First-principles data

## RhBiSe (space group P213)
PBEsol results
average volume per atom: 20.6 Å^3/atom

## NbNiSi (space group Imma, No. 74)
BEEF-vdW results
average volume per atom: 13.3 Å^3/atom

## Si4Ge2SnC (space group Cm, No. 8)
PET-OMat-S (machine-learned potential) results
average volume per atom: 20.6 Å^3/atom

## Y3IrZn2Al3 (space group P-62m, No. 189)
r2SCAN results
average volume per atom: 20.0 Å^3/atom

## lithium gallium sulfide (space group I-42d, No. 122)
HSE06 results
average volume per atom: 20.0 Å^3/atom
lab value: LiGaS2 (Pna21): volume = 20.01 Å³/atom (diffraction)

## CdMgO2 (space group P4/mmm)
PBEsol results
average volume per atom: 11.6 Å^3/atom

## Sc2AsO2 (space group I4/mmm, No. 139)
SCAN+rVV10 results
average volume per atom: 15.1 Å^3/atom

## Ag2TeF6 (space group R-3, No. 148)
r2SCAN+D3(BJ) results
average volume per atom: 14.8 Å^3/atom

## PbHg2MgTe4 (space group I-4, No. 82)
PBEsol results
average volume per atom: 37.0 Å^3/atom

## AgSn3 (space group P4/mmm, No. 123)
PET-OMat-S (machine-learned potential) results
average volume per atom: 25.1 Å^3/atom

## ScInTe2 (space group R-3m, No. 166)
SCAN results
average volume per atom: 30.9 Å^3/atom

## LaAgOSe (space group P4/nmm, No. 129)
HSE06 results
average volume per atom: 20.1 Å^3/atom

## Ca2DyS3 (space group P-3m1, No. 164)
PET-OMat-S (machine-learned potential) results
average volume per atom: 22.3 Å^3/atom

## KCa2InBr6 (space group R3, No. 146)
r2SCAN+SOC results
average volume per atom: 35.0 Å^3/atom

## Ga4Te3Se (space group P3m1, No. 156)
PET-OMat-S+D3(BJ) (machine-learned potential) results
average volume per atom: 28.6 Å^3/atom

## CdHgZn4S4Se2 (space group Cm)
PBEsol results
average volume per atom: 21.9 Å^3/atom